Relaxed structures from a DFT study of interstitial W in Si2CN4 (Aea2)

They can include metastable forms and reference structures, such as a clean host or a free molecule. Learned potentials proposed many of the starting structures, and made any amorphous part.

A periodic cell (12 C, 48 N, 24 Si and 1 W atoms, charge -2, net moment 2 μB), relaxed in DD-RSH-CAM with forces of up to 0.12 eV/Å left:
85
Lattice="10.9346 0 0 5.4673 -6.963 -7.2743 5.4673 6.963 -7.2743" pbc="T T T"
C 16.414 0.016 -14.351
C 10.911 0.028 -14.344
N 13.708 -1.173 -11.87
N 19.259 -1.188 -11.881
C 13.609 0.02 -11.921
C 19.098 -0.001 -11.906
N 13.493 1.2 -11.927
N 18.931 1.182 -11.894
N 15.714 -3.043 -11.367
Si 7.655 -4.162 -9.69
Si 13.162 -4.234 -9.689
Si 10.398 -2.845 -9.686
Si 15.86 -2.782 -9.68
Si 11.483 2.8 -9.698
Si 16.942 2.848 -9.696
Si 8.746 4.129 -9.683
Si 14.189 4.179 -9.695
N 10.768 -1.203 -9.488
C 10.93 -0.023 -9.495
C 16.373 0.027 -9.463
N 11.108 1.157 -9.48
N 16.588 1.197 -9.507
N 16.139 -1.141 -9.389
N 11.656 -3.785 -8.946
N 17.095 -3.734 -8.934
N 8.902 -3.235 -8.934
N 14.364 -3.234 -8.933
N 7.532 3.146 -8.922
N 12.988 3.151 -8.932
N 10.256 3.753 -8.934
N 15.707 3.767 -8.926
Si 5.999 -4.111 -7.257
Si 11.462 -4.117 -7.257
Si 14.206 -2.818 -7.264
Si 8.72 -2.721 -7.263
Si 13.124 2.81 -7.255
Si 10.411 4.158 -7.273
Si 15.861 4.17 -7.27
N 8.359 -1.102 -7.22
Si 7.685 2.759 -7.229
N 5.646 -5.759 -7.056
N 13.833 -1.18 -7.093
C 13.637 -0.007 -7.051
N 10.746 5.804 -7.053
N 11.133 -5.77 -7.045
N 13.437 1.168 -6.991
N 16.188 5.815 -7.027
N 8.033 1.195 -6.697
N 12.982 -3.761 -6.505
N 7.505 -3.74 -6.515
N 10.247 -3.161 -6.52
N 15.708 -3.169 -6.501
C 8.223 -0.1 -6.46
N 6.167 3.242 -6.518
N 11.623 3.211 -6.5
N 8.9 3.81 -6.522
N 14.36 3.755 -6.502
Si 5.958 2.805 -4.869
Si 8.734 4.204 -4.862
Si 7.694 -4.098 -4.849
Si 13.156 -4.107 -4.827
Si 5.008 -2.71 -4.833
Si 10.426 -2.671 -4.848
Si 11.352 2.791 -4.835
Si 14.158 4.125 -4.836
N 5.416 -1.121 -4.673
N 10.85 -1.051 -4.681
C 10.211 0.054 -4.666
C 5.995 -0.007 -4.648
W 8.301 0.879 -4.602
N 5.604 1.21 -4.604
N 10.5 1.331 -4.629
N 6.182 -3.773 -4.084
N 11.656 -3.689 -4.078
N 3.477 -3.178 -4.082
N 8.925 -3.183 -4.093
N 7.566 3.114 -4.146
N 12.923 3.138 -4.098
N 4.755 3.778 -4.088
C 8.234 -0.179 -2.792
N 8.072 1.105 -2.489
C 2.699 -0.026 -2.204
N 2.478 1.145 -2.192
N 2.915 -1.198 -2.15
N 8.349 -1.198 -2.055

A periodic cell (12 C, 48 N and 24 Si atoms), relaxed in HSE06 with forces of up to 0.19 eV/Å left:
84
Lattice="10.9346 0 0 5.4673 -6.963 -7.2743 5.4673 6.963 -7.2743" pbc="T T T"
C 10.922 0.01 -14.305
C 16.399 -0.016 -14.299
N 13.843 -1.19 -11.862
C 13.663 -0.003 -11.887
C 19.127 0.001 -11.876
N 13.482 1.182 -11.861
N 18.979 1.191 -11.857
N 19.274 -1.188 -11.843
Si 7.666 -4.148 -9.676
Si 13.135 -4.145 -9.684
Si 10.396 -2.812 -9.686
Si 15.862 -2.82 -9.686
Si 11.462 2.82 -9.682
Si 16.93 2.816 -9.678
Si 8.729 4.145 -9.68
Si 14.196 4.145 -9.686
C 10.928 0.004 -9.452
C 16.391 0.001 -9.455
N 10.753 -1.181 -9.436
N 16.217 -1.185 -9.449
N 11.101 1.19 -9.418
N 16.563 1.188 -9.409
N 11.623 -3.77 -8.933
N 17.086 -3.776 -8.931
N 8.887 -3.179 -8.93
N 14.353 -3.183 -8.93
N 7.508 3.182 -8.928
N 12.974 3.187 -8.931
N 10.243 3.783 -8.931
N 15.707 3.783 -8.933
Si 11.462 -4.157 -7.262
Si 5.989 -4.136 -7.254
Si 8.727 -2.819 -7.255
Si 14.188 -2.815 -7.257
Si 7.654 2.814 -7.254
Si 13.131 2.819 -7.257
Si 10.393 4.132 -7.253
Si 15.86 4.154 -7.259
N 5.62 -5.766 -7.002
N 11.116 -5.793 -7.035
N 8.404 -1.184 -6.996
N 13.816 -1.186 -7.006
C 8.194 -0.002 -7.024
C 13.664 0.003 -7.032
N 7.987 1.177 -7.003
N 13.511 1.192 -7.009
N 5.287 5.786 -7.01
N 10.751 5.761 -6.972
N 7.504 -3.778 -6.503
N 12.971 -3.783 -6.509
N 10.237 -3.202 -6.51
N 15.702 -3.172 -6.507
N 6.144 3.194 -6.506
N 11.618 3.173 -6.506
N 8.882 3.763 -6.503
N 14.347 3.788 -6.505
Si 7.665 -4.146 -4.83
Si 13.133 -4.145 -4.833
Si 4.932 -2.813 -4.831
Si 10.403 -2.83 -4.837
Si 5.985 2.823 -4.833
Si 11.458 2.803 -4.832
Si 8.726 4.138 -4.832
Si 14.183 4.147 -4.829
N 5.297 -1.183 -4.58
N 10.772 -1.201 -4.59
C 5.457 0.005 -4.605
C 10.933 -0.014 -4.607
N 5.617 1.193 -4.58
N 11.094 1.174 -4.573
N 6.153 -3.776 -4.081
N 11.616 -3.796 -4.08
N 3.417 -3.178 -4.082
N 8.89 -3.185 -4.084
N 7.497 3.187 -4.081
N 12.969 3.176 -4.078
N 4.765 3.789 -4.085
N 10.239 3.771 -4.084
N 8.361 -1.189 -2.159
C 2.725 -0.003 -2.171
C 8.192 -0.002 -2.187
N 8.022 1.184 -2.168
N 2.894 -1.19 -2.146
N 2.554 1.183 -2.144

A periodic cell (12 C, 48 N and 24 Si atoms), relaxed in DD-RSH-CAM with forces of up to 0.23 eV/Å left:
84
Lattice="10.9346 0 0 5.4673 -6.963 -7.2743 5.4673 6.963 -7.2743" pbc="T T T"
C 10.927 0.009 -14.329
C 16.394 -0.005 -14.316
N 13.851 -1.175 -11.881
N 19.323 -1.174 -11.876
C 13.66 0.003 -11.905
C 19.132 0.002 -11.898
N 13.465 1.18 -11.884
N 18.94 1.178 -11.88
Si 7.664 -4.137 -9.67
Si 13.127 -4.14 -9.673
Si 10.397 -2.805 -9.671
Si 15.861 -2.817 -9.676
Si 11.461 2.832 -9.669
Si 16.93 2.817 -9.667
Si 8.724 4.155 -9.667
Si 14.197 4.153 -9.673
N 10.732 -1.162 -9.458
N 16.185 -1.17 -9.486
C 10.924 0.014 -9.479
C 16.397 0.003 -9.475
N 11.114 1.191 -9.459
N 16.609 1.176 -9.423
N 11.63 -3.742 -8.914
N 17.097 -3.746 -8.912
N 8.895 -3.196 -8.914
N 14.363 -3.208 -8.913
N 7.497 3.208 -8.91
N 12.965 3.213 -8.913
N 10.231 3.775 -8.911
N 15.698 3.761 -8.915
Si 11.461 -4.145 -7.252
Si 5.991 -4.137 -7.247
Si 8.728 -2.815 -7.245
Si 14.19 -2.816 -7.248
Si 7.663 2.819 -7.244
Si 13.137 2.821 -7.248
Si 10.401 4.146 -7.24
Si 15.864 4.153 -7.249
N 11.138 -5.794 -7.076
C 13.663 0.002 -7.059
N 5.655 -5.778 -7.029
N 8.402 -1.173 -7.021
N 13.837 -1.177 -7.039
C 8.197 0.001 -7.048
N 7.992 1.175 -7.034
N 13.487 1.181 -7.04
N 10.72 5.784 -6.977
N 16.198 5.797 -7.039
N 7.494 -3.753 -6.488
N 12.96 -3.757 -6.485
N 10.228 -3.214 -6.486
N 15.694 -3.195 -6.487
N 6.161 3.214 -6.488
N 11.632 3.197 -6.489
N 8.899 3.752 -6.487
N 14.364 3.766 -6.489
Si 7.662 -4.141 -4.822
Si 13.132 -4.144 -4.818
Si 4.927 -2.809 -4.821
Si 10.402 -2.821 -4.822
Si 5.992 2.825 -4.822
Si 11.462 2.815 -4.822
Si 8.725 4.147 -4.824
Si 14.192 4.149 -4.823
N 5.25 -1.165 -4.608
N 10.748 -1.18 -4.614
C 5.457 0.009 -4.627
C 10.937 -0.004 -4.629
N 5.66 1.183 -4.604
N 11.127 1.173 -4.604
N 11.628 -3.766 -4.06
N 6.162 -3.745 -4.061
N 3.427 -3.2 -4.059
N 8.898 -3.203 -4.064
N 7.494 3.208 -4.064
N 12.962 3.208 -4.063
N 4.761 3.768 -4.063
N 10.225 3.751 -4.065
N 2.921 -1.167 -2.172
N 8.409 -1.166 -2.191
C 2.727 0.009 -2.198
C 8.193 0.007 -2.205
N 2.531 1.185 -2.182
N 7.982 1.179 -2.182

A periodic cell (12 C, 48 N, 24 Si and 1 W atoms, charge +2), relaxed in HSE06 with forces of up to 0.13 eV/Å left:
85
Lattice="10.9346 0 0 5.4673 -6.963 -7.2743 5.4673 6.963 -7.2743" pbc="T T T"
C 11.158 -0.058 -14.357
C 16.198 0.07 -14.326
C 13.54 0.051 -12.423
N 13.723 -1.239 -12.194
N 19.356 -1.112 -11.871
C 19.181 0.075 -11.889
N 19.013 1.262 -11.869
N 13.464 1.121 -11.776
Si 13.136 -4.166 -9.661
Si 7.66 -4.099 -9.738
Si 10.407 -2.802 -9.693
Si 15.861 -2.822 -9.696
Si 11.468 2.8 -9.687
Si 16.921 2.788 -9.716
Si 8.713 4.126 -9.671
Si 14.204 4.147 -9.701
N 16.26 -1.209 -9.471
C 16.412 -0.02 -9.484
N 10.747 -1.177 -9.412
C 10.909 0.012 -9.412
N 11.057 1.201 -9.352
N 16.578 1.165 -9.445
N 17.082 -3.817 -8.958
N 10.248 3.824 -8.954
N 11.617 -3.78 -8.938
N 8.894 -3.226 -8.946
N 14.349 -3.16 -8.944
N 7.507 3.134 -8.941
N 12.972 3.211 -8.942
N 15.724 3.767 -8.948
Si 5.981 -4.125 -7.274
Si 11.48 -4.094 -7.266
Si 8.71 -2.864 -7.269
Si 14.195 -2.753 -7.273
Si 7.642 2.7 -7.281
Si 13.166 2.885 -7.273
Si 15.935 4.086 -7.283
Si 10.393 4.175 -7.292
N 5.62 -5.838 -7.098
N 5.864 5.659 -7.064
N 11.169 -5.801 -7.034
N 8.33 -1.233 -7.025
N 13.883 -1.11 -7.024
C 8.254 -0.043 -7.017
C 13.7 0.077 -7.017
N 8.194 1.161 -6.953
N 13.521 1.266 -6.952
N 10.205 5.9 -7.037
W 8.015 5.905 -6.878
N 8.798 3.849 -6.558
N 7.496 -3.845 -6.529
N 12.971 -3.717 -6.515
N 10.217 -3.221 -6.513
N 15.692 -3.201 -6.507
N 6.137 3.041 -6.516
N 11.645 3.319 -6.519
N 14.392 3.899 -6.544
Si 11.476 2.847 -4.865
Si 14.225 4.221 -4.854
Si 7.665 -4.216 -4.83
Si 13.13 -4.084 -4.841
Si 4.944 -2.822 -4.826
Si 10.378 -2.805 -4.845
Si 5.97 2.77 -4.815
Si 8.701 4.071 -4.8
C 10.935 0.023 -4.681
N 11.134 1.21 -4.671
N 5.337 -1.206 -4.568
N 10.744 -1.16 -4.643
C 5.468 -0.017 -4.555
N 5.59 1.173 -4.473
N 6.136 -3.823 -4.091
N 11.613 -3.758 -4.097
N 8.871 -3.192 -4.099
N 3.393 -3.086 -4.076
N 7.495 3.135 -4.071
N 12.983 3.249 -4.12
N 4.79 3.811 -4.102
N 10.226 3.774 -4.102
N 2.545 1.149 -2.349
C 2.685 -0.006 -2.161
N 8.438 -1.179 -2.12
C 8.238 0.002 -2.146
N 8.049 1.186 -2.101
N 2.78 -1.204 -1.812

A periodic cell (12 C, 48 N, 24 Si and 1 W atoms, charge +2), relaxed in DD-RSH-CAM with forces of up to 0.13 eV/Å left:
85
Lattice="10.9346 0 0 5.4673 -6.963 -7.2743 5.4673 6.963 -7.2743" pbc="T T T"
C 11.142 -0.045 -14.379
C 16.203 0.066 -14.341
C 13.546 0.045 -12.438
N 13.745 -1.231 -12.211
N 19.375 -1.114 -11.905
C 19.17 0.062 -11.912
N 18.97 1.236 -11.891
N 13.45 1.124 -11.828
Si 13.139 -4.164 -9.652
Si 7.669 -4.092 -9.72
Si 10.411 -2.8 -9.682
Si 15.857 -2.816 -9.689
Si 11.47 2.804 -9.681
Si 16.919 2.792 -9.703
Si 8.715 4.124 -9.658
Si 14.203 4.148 -9.688
N 16.212 -1.19 -9.495
C 16.396 -0.013 -9.504
N 16.591 1.161 -9.47
N 10.732 -1.167 -9.444
C 10.918 0.011 -9.445
N 11.091 1.19 -9.396
N 11.63 -3.76 -8.919
N 17.096 -3.781 -8.945
N 8.909 -3.235 -8.926
N 14.36 -3.184 -8.922
N 7.496 3.159 -8.919
N 12.963 3.228 -8.924
N 10.239 3.797 -8.928
N 15.714 3.753 -8.928
Si 5.985 -4.108 -7.269
Si 11.476 -4.094 -7.255
Si 8.72 -2.853 -7.258
Si 14.192 -2.767 -7.258
Si 7.644 2.712 -7.268
Si 13.167 2.871 -7.265
Si 15.934 4.091 -7.272
Si 10.404 4.17 -7.276
N 5.646 -5.834 -7.122
N 11.145 -5.805 -7.06
N 5.856 5.681 -7.073
N 8.362 -1.215 -7.045
N 13.893 -1.116 -7.041
C 8.252 -0.036 -7.034
C 13.689 0.06 -7.039
N 8.156 1.158 -6.975
N 13.487 1.238 -6.988
N 10.225 5.895 -7.045
W 8.033 5.891 -6.886
N 7.49 -3.811 -6.518
N 12.961 -3.715 -6.492
N 10.216 -3.231 -6.493
N 15.685 -3.217 -6.491
N 6.15 3.077 -6.498
N 11.652 3.311 -6.499
N 8.816 3.839 -6.541
N 14.401 3.862 -6.522
Si 7.665 -4.206 -4.829
Si 13.131 -4.095 -4.822
Si 4.943 -2.822 -4.817
Si 10.377 -2.802 -4.83
Si 5.977 2.773 -4.806
Si 11.48 2.84 -4.846
Si 8.705 4.075 -4.791
Si 14.229 4.21 -4.839
N 10.728 -1.151 -4.656
C 10.935 0.022 -4.685
N 11.149 1.199 -4.672
N 5.292 -1.192 -4.599
C 5.464 -0.015 -4.581
N 5.624 1.163 -4.503
N 6.151 -3.792 -4.074
N 11.623 -3.734 -4.077
N 8.878 -3.204 -4.079
N 3.409 -3.12 -4.054
N 7.49 3.159 -4.054
N 12.98 3.252 -4.1
N 10.218 3.749 -4.086
N 4.783 3.784 -4.08
N 2.528 1.148 -2.319
C 2.682 -0.001 -2.157
C 8.23 0.001 -2.167
N 8.455 -1.169 -2.14
N 8.012 1.173 -2.132
N 2.796 -1.194 -1.821

A periodic cell (12 C, 48 N, 24 Si and 1 W atoms, charge -1, atomic moments summing to 0.9 μB), relaxed in r2SCAN with forces of up to 0.19 eV/Å left:
85
Lattice="10.9346 0 0 5.4673 -6.963 -7.2743 5.4673 6.963 -7.2743" pbc="T T T"
C 11.577 -0.04 -14.338
C 16.257 0.045 -14.325
C 13.623 0.122 -12.484
N 13.69 -1.172 -12.138
N 19.349 -1.147 -11.853
C 19.177 0.048 -11.898
N 18.991 1.24 -11.878
N 13.581 1.162 -11.74
Si 7.681 -4.267 -9.711
Si 13.158 -4.137 -9.698
Si 10.396 -2.84 -9.705
Si 15.903 -2.846 -9.695
Si 11.48 2.798 -9.702
Si 16.933 2.798 -9.719
Si 14.222 4.149 -9.704
Si 8.703 4.196 -9.673
C 16.417 -0.026 -9.494
N 16.535 1.173 -9.486
N 10.75 -1.204 -9.436
N 16.316 -1.226 -9.435
C 10.926 -0.01 -9.439
N 11.082 1.186 -9.363
N 17.081 -3.863 -8.972
N 11.636 -3.788 -8.952
N 8.891 -3.235 -8.967
N 14.361 -3.145 -8.959
N 7.534 3.081 -8.977
N 12.99 3.199 -8.951
N 10.26 3.803 -8.972
N 15.735 3.774 -8.953
Si 5.964 -4.309 -7.289
Si 11.495 -4.123 -7.278
Si 8.696 -2.919 -7.293
Si 14.238 -2.786 -7.278
Si 7.659 2.694 -7.303
Si 13.171 2.887 -7.275
Si 15.969 4.148 -7.271
Si 10.38 4.159 -7.311
N 5.442 -5.907 -7.09
N 11.241 -5.811 -7.03
N 8.333 -1.277 -7.028
N 13.933 -1.128 -7.032
C 8.251 -0.079 -7.041
C 13.708 0.059 -7.026
N 8.189 1.13 -6.988
N 13.484 1.247 -6.964
N 5.834 5.622 -6.994
N 10.307 5.872 -7.014
W 7.96 5.986 -7.006
N 8.816 3.803 -6.574
N 7.494 -3.876 -6.544
N 12.983 -3.715 -6.522
N 10.229 -3.234 -6.532
N 15.723 -3.231 -6.53
N 6.137 2.993 -6.542
N 11.647 3.312 -6.529
N 14.398 3.873 -6.541
Si 7.697 -4.224 -4.855
Si 4.966 -2.855 -4.859
Si 10.389 -2.804 -4.865
Si 11.473 2.872 -4.86
Si 13.153 -4.089 -4.846
Si 6.005 2.764 -4.837
Si 8.697 4.19 -4.832
Si 14.218 4.174 -4.845
N 10.765 -1.16 -4.674
C 10.92 0.038 -4.71
N 11.053 1.237 -4.723
N 5.39 -1.232 -4.63
C 5.519 -0.037 -4.57
N 5.674 1.154 -4.451
N 6.163 -3.836 -4.102
N 11.625 -3.754 -4.111
N 8.879 -3.151 -4.111
N 3.422 -3.104 -4.092
N 7.522 3.167 -4.102
N 12.984 3.205 -4.112
N 4.797 3.771 -4.113
N 10.231 3.821 -4.117
N 2.585 1.078 -2.354
C 8.254 0.015 -2.166
N 8.08 1.208 -2.155
N 8.415 -1.18 -2.122
N 2.776 -1.243 -1.841
C 2.667 0.069 -1.574
